Simulation summary

formula & symmetry & case & method & remark & result & expt. \\
\hline
ZrSc3N4 & Pm-3m & V(Sc)⁰, 32-atom cell & r²SCAN & - & mean outward relaxation of the nearest neighbours around the defect 0.113 Å; maximum displacement of a host atom from its unrelaxed position 0.135 Å & - \\
VZn7 & Fm-3m & Hf(V), 1 in 4 & MACE-MPA-0 (machine-learned potential) & - & substitution energy -0.26 eV & - \\
CuAl5 & P-3m1 & Au(Cu), 1 in 4 & rev-vdW-DF2 & doubtful: it includes the strain energy of another functional's geometry & substitution energy -0.41 eV & - \\
TiNbMo & P3m1 & - & HISS & - & DOS within ~0.4 eV of EF 0.742 states/eV per atom & - \\
Sr2Pd3Ge & R-3m & V(Pd)⁰, 24-atom cell, from the pure elements & MACE-MPA-0 (machine-learned potential) & - & defect formation energy 1.58 eV & - \\
LaIrIn2(0 0 1) slab & Cmcm & 16.3 Å film & r²SCAN & - & mean nearest-neighbour (NN) spacing 2.817 Å; film thickness (nucleus to nucleus) 15.28 Å; smallest interatomic separation 2.753 Å & - \\
alpha-VIr & - & - & PBEsol & - & average volume per atom 13.4 Å^3/atom & volume = 13.67 Å³/atom (diffraction) \\
CrFeNi6 & P4/mmm & - & SCAN+rVV10 & - & DOS within ~0.4 eV of EF 0.838 states/eV per atom; spin polarization near the Fermi level 13.37 %; highest spin moment of any atom 3.173 μ_B & - \\